Simulation summary

Formula, Space group, Case, measured, Functional, Remark, Result
tetragonal MgScSe2I, "I-4m2, No. 119", -, -, DFT (PBEsol), -, lattice constant a 4.262 Å; lattice constant c 15.91 Å; density 4.068 g/cm³; mean distance to the nearest neighbour 2.649 Å
rhombohedral PbGeBi2, "R3m, No. 160", -, -, DFT-LDA, -, density of states within about 0.2 eV of the Fermi level 0.500 states/eV per atom; mean Fermi velocity 7.377 10⁵ m/s
Ca2PbSnO6, P4/mmm, -, -, SevenNet-0 (machine-learned potential), -, energy of formation -1.8 eV/atom
BAlPSb, Pmm2, -, -, DFT (PBE), -, density of states within about 0.2 eV of the Fermi level 0.290 states/eV per atom; mean Fermi velocity 5.128 10⁵ m/s
AgP2VSe6, C2, -, -, RPBE, -, density of states within about 0.2 eV of the Fermi level 0.472 states/eV per atom; spin polarisation near the Fermi level 99.74 %; largest spin moment on one atom 1.857 μB
cubic KNbCl6, "F-43m, No. 216", -, -, optB88-vdW, -, shear modulus (Hill average) 6.15 GPa; Young's modulus (Hill average) 16.27 GPa; energy relative to the P21 structure 6.77 meV/atom; Poisson's ratio (Hill average) 0.323; longitudinal speed of sound in a polycrystal 3.092 km/s; transverse speed of sound in a polycrystal 1.581 km/s
MoRu, P4/mmm, -, -, RPBE, -, density of states within about 0.2 eV of the Fermi level 1.113 states/eV per atom; mean Fermi velocity 5.766 10⁵ m/s
ZnBe2N2, P-3m1, -, -, DFT (PBEsol), without LO-TO splitting, top optical phonon 699 cm-1
inverse spinel MgGa2O4, "Imma, No. 74", -, -, r2SCAN meta-GGA, doubtful: it includes the strain energy of another functional's geometry, energy of formation -2.4 eV/atom
TiIrPd2Si4, Pm, -2% biaxial strain in the (001) plane, -, DFT (PBEsol), -, longest distance from Ti to its first shell of neighbours 2.465 Å; strain normal to the (001) plane 2.469 %
tetragonal Na2CaOF2, "P4/mmm, No. 123", +0.5% uniaxial strain along [001], -, DFT (PBE), -, volume 17 Å³/atom
MgZnO2, P3m1, -1% biaxial strain in the (10-10) plane, -, r2SCAN meta-GGA, -, mean electron mass 0.33 m_e
rhombohedral CdCl2, "R-3m, No. 166", +4.5% biaxial strain in the (0001) plane, "unstrained CdCl2 (R-3m): band gap = 6.4 eV (single crystal, near-normal-incidence reflectance)", HSE06@PBE, -, computed band gap 4.3 eV
FeNiB2, P21/m, -0.75% uniaxial strain along [100], -, MACE-MPA-0 (machine-learned potential), -, volume 8 Å³/atom
B-Nb2O5, -, -, volume = 11.91 Å³/atom (diffraction), PET-OMat-S (machine-learned potential), -, volume 13 Å³/atom
graphite (C), "P63/mmc, No. 194", +2% biaxial strain in the (0001) plane, -, GFN1-xTB (tight binding), "doubtful: differences from other cells or methods may come from unequal k-meshes, smearings or other settings", lowest optical phonon at the zone centre (negative if imaginary) -28.08 cm⁻¹